First-principles data

titanium(III) oxychloride (TiOCl) [Pmmn, no. 59]
functional: revPBE+D3
elastic constant C33: 37.7 GPa
elastic constant C44: 24.9 GPa
elastic constant C66: 47.8 GPa

C15 lanthanum dialuminide
functional: rev-vdW-DF2
elastic constant C33: 142 GPa
elastic constant C44: 41.1 GPa
elastic constant C66: 41.1 GPa

perovskite potassium nickel trifluoride
functional: rev-vdW-DF2
elastic constant C33: 157 GPa
elastic constant C44: 35.2 GPa
elastic constant C66: 35.2 GPa

rock salt ytterbium telluride
functional: SCAN
elastic constant C33: 112 GPa
elastic constant C44: 20.0 GPa
elastic constant C66: 20.0 GPa

rock salt lanthanum monotelluride [Fm-3m, no. 225]
functional: revPBE+D3
elastic constant C33: 170 GPa
elastic constant C44: 6.7 GPa
elastic constant C66: 6.7 GPa

carbon (C) [Fd-3m, no. 227]
functional: HSE06+D3
elastic constant C33: 1152 GPa
elastic constant C44: 623 GPa
elastic constant C66: 623 GPa
experimental value: C44 = 576 GPa (cubic, single crystal)

niobium tin carbide MAX phase
functional: DFT (PBEsol)
elastic constant C33: 275 GPa
elastic constant C44: 108 GPa
elastic constant C66: 86.1 GPa

marcasite-type FeSe2 [Pnnm]
functional: MS2
elastic constant C33: 232 GPa
elastic constant C44: 74.0 GPa
elastic constant C66: 118 GPa

rock salt lanthanum monosulfide [Fm-3m, no. 225]
functional: BEEF-vdW
elastic constant C33: 186 GPa
elastic constant C44: 22.9 GPa
elastic constant C66: 22.9 GPa

praseodymium aluminate (PrAlO3) [R-3c, no. 167]
functional: r2SCAN+rVV10
elastic constant C33: 440 GPa
elastic constant C44: 132 GPa
elastic constant C66: 115 GPa

lithium hydride (LiH) [Fm-3m, no. 225]
functional: vdW-DF3-opt2
elastic constant C33: 83.1 GPa
elastic constant C44: 50.4 GPa
elastic constant C66: 50.4 GPa
experimental value: C44 = 46.37 GPa (single crystal, 298 K, 7Li isotope, adiabatic)

LiCrGe2O6 [P21/c]
functional: HSE06 hybrid DFT
elastic constant C33: 170 GPa
elastic constant C44: 65.3 GPa
elastic constant C66: 73.9 GPa

chalcopyrite zinc germanium phosphide [I-42d, no. 122]
functional: DFT (PBE)
elastic constant C33: 119 GPa
elastic constant C44: 62.8 GPa
elastic constant C66: 61.8 GPa

Ni3Si [Pm-3m]
functional: r2SCAN+rVV10
elastic constant C33: 358 GPa
elastic constant C44: 156 GPa
elastic constant C66: 156 GPa

hexagonal rhenium diboride
functional: rev-vdW-DF2
elastic constant C33: 1020 GPa
elastic constant C44: 261 GPa
elastic constant C66: 242 GPa
experimental value: C33 = 1023 GPa (hexagonal ReB2 type, 295 K, resonant ultrasound spectroscopy), C44 = 269 GPa (hexagonal ReB2 type, 295 K, resonant ultrasound spectroscopy), C66 = 241 GPa (hexagonal ReB2 type, 295 K, resonant ultrasound spectroscopy)

rhombohedral BiFeO3 [R3c]
functional: DFT-LDA
elastic constant C33: 150 GPa
elastic constant C44: 40.3 GPa
elastic constant C66: 42.6 GPa
experimental value: C44 = 40 GPa (by acoustic pump-probe spectroscopy, on a single crystal)